| Formula | Symmetry | Case | Theory | Remark | Result | experiment |
|---|---|---|---|---|---|---|
| HfIr | P4/mmm | - | SCAN | - | cell volume per atom 16.7 Å³/atom | - |
| VO2 | Pa-3 | on the lattice of SnO2 | TPSS | - | total magnetic moment per atom 0.33 μB per atom | - |
| As₃In₅S₃ | Pmm2 | - | PBEsol | doubtful: the gap is so narrow that the bands may be inverted | hole effective mass (harmonic mean over directions) 0.094 mₑ | - |
| CdMgSe₂ | Amm2 | biaxially strained by +0.5% in the (100) plane | r²SCAN | - | median energy of optical transitions 6.033 eV; total energy per atom referenced to zero strain 0.080 meV atom⁻¹; average in-plane normal stress (+ tensile, − compressive) 0.179 GPa | - |
| As₂PtSr | Cmcm | - | PBEsol | - | density of states N(E) averaged over approximately E_F ± 0.2 eV 0.317 states/eV per atom | - |
| CoFe₁₄Ga | Cmmm | - | PET-OMat-S (machine-learned potential) | - | bulk modulus K 142 GPa | - |
| Al₃Ir₂Mn | P4/mmm | -3.6% equibiaxial strain in (110), other strain components zero | rMS-RPBEl | - | theoretical band gap 0.00 eV | - |
| Al₈NbNi₂ | Immm | biaxially strained by +3% in the (100) plane | PET-OMAD-S (machine-learned potential) | - | total energy per atom referenced to zero strain 13.90 meV atom⁻¹; average in-plane normal stress (+ tensile, − compressive) 4.838 GPa | - |
| AgAlGeS4 | I-4 | -2% uniaxial strain along [001] | TASK | - | median energy of optical transitions 7.473 eV | - |
| C₄MoSiW₂ | P3m1 | P3m1-type order, 20% pairs of dissimilar atoms | HSE06 | - | density of states N(E) averaged over approximately E_F ± 0.4 eV 0.372 states/eV per atom | - |
| Al₄Cu₄HfPd₄Ti₂Zr | I-42m | - | TASK | - | theoretical band gap 0.00 eV | - |
| CoSe₅Ta | Cmcm | at the lattice parameters of TaCoTe₅ | HSE03 | - | total magnetic moment per atom 0.26 μB per atom | - |
| Al₂CoNb | I4/mmm | ↑↓↑↓ spin stacking of (001) planes | r²SCAN | - | density of states N(E) averaged over approximately E_F ± 0.4 eV 0.747 states/eV per atom; maximum local spin moment 1.859 μ_B | - |
| C₇H₁₀NO₅P | P-1 | under an applied pressure of 2 GPa | r2SCAN+D3(BJ) | - | cell volume per atom 8.1 Å³/atom | C7H10NO5P (P-1) at ambient pressure: volume 9.23 Å³/atom (100 K, diffraction) |
| SSb₈Se₅Te₆ | Cm | - | vdW-DF-cx | - | theoretical E_g^dir 0.392 eV | - |
| CoFeZr | Imma | - | GAM | doubtful: it includes the strain energy of another functional's geometry | formation energy per atom -0.14 eV per atom | - |
| GaKS₄Sn | I-4 | - | SevenNet-l3i5 (machine-learned potential) | - | frequency of the lowest Γ-point optical mode (negative values denote imaginary frequencies) 65.84 1/cm | - |
| Nb5Ni2 | I4/mmm | at 8 GPa | r²SCAN | - | relative volume variation -3.853 % | - |
| cubic double perovskite AlO₆Sr₂Ta | - | - | PBEsol | - | median energy of optical transitions 8.931 eV | - |
| Al₂GaN₄Sc | Pm | Pm-type order, 62% pairs of dissimilar atoms | r²SCAN | - | cell volume per atom 11.6 Å³/atom | - |
| Mn₃SeTe₃Zn | P3m1 | - | PET-OMat-S (machine-learned potential) | - | c44 10.97 GPa; Poisson's ratio from the Hill-averaged bulk and shear moduli 0.351; isotropic aggregate V_P 3.419 km s⁻¹; S-wave velocity of the polycrystalline material 1.639 km s⁻¹; elastic Debye temperature θ_D 176.8 K | - |
| AgLaSiZn₂ | Imm2 | - | PET-OMAD-S (machine-learned potential) | without LO-TO splitting | highest optical phonon frequency at Γ 311 1/cm | - |
| ZrNbTi2V2Ru2 | P-4m2 | - | r²SCAN | - | formation energy per atom -0.33 eV per atom | - |
| Au₃Cu₂Sn | Cmmm | - | PBEsol | - | elastic Debye temperature θ_D 170.0 K | - |